Computed values

WMoC [P2_12_12], (001) surface, film thickness 12.0 Å by GGA-PBEsol → computed band gap 0.0 eV
MoSeTe [P-3m1], sheet, 2 layers by HSE06@PBE → computed band gap 1.4 eV
ordered In0.5Al0.5Sb [P-4m2] by GW (G0W0@PBEsol) → computed band gap 0.8 eV
rock-salt PbSe [Fm-3m], (001) surface, film thickness 9.3 Å by SCAN → computed band gap 1.0 eV; vs observed: bulk PbSe (Fm-3m): band gap 0.27 eV (approximate)
HgCd2S2Se [P3m1], (11-20) surface, film thickness 6.3 Å by HSE06+D3(BJ) → computed band gap 2.3 eV
2H-MoTe2 [P6_3/mmc] by r²SCAN+rVV10 → computed band gap 0.8 eV; vs observed: band gap 1.0 eV (single crystal, resistivity versus temperature)
SnGe [R-3m], (11-20) surface, 6.5 Å film, hydrogen-capped by LDA → computed band gap 0.8 eV
Si [Pm-3m] by MS2 → computed band gap 0.0 eV; vs observed: Si (diamond, Fd-3m): band gap 1.11 eV (298 K)
ordered Al0.25Ga0.75P0.25As0.5Sb0.25 [Cm] by HSE06+D3(BJ)-ATM → computed band gap 0.9 eV
CoCu [C2/m], (100) surface, film thickness 10.1 Å by GGA-PBEsol → computed band gap 0.0 eV
ordered Sn0.5Si0.5O2 [C2] by GGA-PBE → computed band gap 2.7 eV
InTe [C2/m], (110) surface, film thickness 16.6 Å by HSE → computed band gap 0.5 eV; vs observed: bulk InTe (tetragonal TlSe-type, I4/mcm): band gap 0.4 eV (77 K, scanning tunnelling spectroscopy)
HfZrO4 [Pmmn], (100) surface, 3.6 Å film by GGA-PBE → computed band gap 3.7 eV
InTaO4, (001) film, about 8 Å thick by revTPSS → computed band gap 2.8 eV
β-HfNBr, ultrathin sheet, 1-layer slab by GGA-PBE → computed band gap 2.0 eV
ordered Ge0.5Si0.5O2 [Pmn2_1], (100) surface, film thickness 6.9 Å by GGA-PBEsol → computed band gap 1.3 eV
MoSe2, ultrathin sheet by HSEsol → computed band gap 2.1 eV
Ni2O3 [R-3c], (0001) surface, film thickness 6.6 Å by r²SCAN (remark: doubtful: the gap is so narrow that the bands may be crossed or inverted) → computed band gap 0.1 eV
AgP2BiSe6 [R-3], ultrathin sheet, 1-layer slab by PBE0@PBE (remark: doubtful: the k-mesh, or the interpolation on it, may be too coarse) → computed band gap 3.2 eV; vs observed: AgP2BiSe6 (R-3): band gap 1.6 eV (an indirect gap, at 20 K, by optical transmission, on a thin flake)
α-V2O5 [Pmmn], (010) surface, film thickness 5.8 Å by PW91 → computed band gap 1.6 eV; vs observed: bulk V2O5 (Pmmn): band gap 2.3 eV
1T-TiTe2 [P-3m1], sheet, 1 layer by r²SCAN+D3(BJ)-ATM → computed band gap 0.0 eV; vs observed: bulk TiTe2 (P-3m1): band gap 0 eV (metallic, no gap)
K2Na3Cl5 [I4/mmm], (100) surface, 6.3 Å film by r²SCAN → computed band gap 4.8 eV
CsKSnCl6 [F-43m] by PBE0@PBE → computed band gap 4.6 eV
CaCdBr4 [P2/m], sheet, 1 layer by PBE+D3(BJ) → computed band gap 3.4 eV